Computed values

| Formula | Space group | Case | Functional | Remark | Result | expt. |
|---|---|---|---|---|---|---|
| monoclinic MoWS₂Se₂ | Pm | isolated sheet, 2L | PBE+D3(BJ) | - | average nearest-neighbour interatomic distance 2.446 Å; thickness excluding van der Waals radii 9.487 Å; mean interlayer spacing ⟨d⟩ 6.236 Å | - |
| trigonal GeBi₂Sb₂Te₇ | P3̄m1 | neutral Te vacancy (VTe) (next to 6 Bi), 36 atoms per supercell | HSE06 hybrid DFT | - | computed energy separation between the highest filled and lowest empty states 0.192 eV | - |
| orthorhombic AlCuRhNi | Pmm2 | (110) facet, 6.4 Å thick film | DFT (PBEsol) | - | average nearest-neighbour interatomic distance 2.502 Å; extent of the slab's atomic coordinates along the surface normal 4.578 Å; shortest interatomic distance d_min 2.451 Å | - |
| 3C-SiC | - | (110) facet, H-terminated 6.2 Å slab | HSE06@PBE | - | E_vac − E_CBM 2.3 eV | - |
| tetragonal Ca₃BN₃ | P4/mmm | (110) facet, 5.1 Å thick film | revPBE | - | E_vac − E_CBM 1.1 eV | - |
| trigonal MoP | P3m1 | - | DFT (PBE) | - | a-axis lattice constant 3.242 Å; unit-cell parameter c 3.195 Å | - |
| BaCO3 | R3m | - | DFT (PBE) | - | V/N 16 Å³ per atom | BaCO3 (Pnma): volume = 15.23 Å³/atom (diffraction) |
| monoclinic ZnMgSi₂N₄ | Pc | neutral antisite Zn on the Mg sublattice (ZnMg), 32 atoms per supercell, pure elements as reference | PET-OMat-S+D3(BJ) (machine-learned potential) | - | defect formation energy 1.7 eV | - |
| tetragonal SnTiSr₂O₆ | P4/mbm | (100) facet, 8.5 Å thick film | optB88-vdW | - | valence band maximum below the vacuum level 6.1 eV | - |
| trigonal GeSi₅ | P3m1 | neutral Ge vacancy (VGe), 24 atoms per supercell | WC | doubtful | total magnetization of the cell 0.207 μ_B; maximum spin magnetic moment on a single atom 0.068 μ_B | - |
| trigonal HfIn₂MgO₆ | P3̄m1 | - | r2SCAN meta-GGA | - | a-axis lattice constant 3.481 Å; unit-cell parameter c 12.07 Å | - |
| rocksalt ZrN | - | - | DFT (PBE) | - | N(E) within ~0.2 eV of E_F 0.323 states/eV per atom; average Fermi velocity 10.45 10⁵ m/s | - |
| monoclinic TaSbO₅ | Pm | O-site F (FO) (next to 2 Sb), sublattice concentration 1/20 | DFT (PBEsol) | - | a-axis lattice constant 3.874 Å; cell parameter along the b axis 3.868 Å; unit-cell parameter c 6.810 Å; mean dopant-site bond length (CN = 2) 2.031 Å; change in average atomic volume 1.671 % | - |
| Ta4NbC5 | - | (100) film, about 9 Å thick ({211} on the underlying cubic axes) | r2SCAN meta-GGA | - | N(E) within ~0.2 eV of E_F 0.256 states/eV per atom | - |
| orthorhombic MoW₂S₆O₃ | Cmmm | - | PET-MAD-S 1.6 (machine-learned potential) | - | G_H 63.25 GPa; Hill-averaged Young's modulus 157.8 GPa; ω_max(Γ) of the simulation cell 565.6 1/cm | - |
| Cu3Au-type Pt₃Mn | - | (111) facet, 20.1 Å thick film | DFT (PBEsol) | - | N(E) within ~0.2 eV of E_F 0.869 states/eV per atom; spin polarization ratio near the Fermi energy 14.93 %; maximum spin magnetic moment on a single atom 3.914 μ_B | - |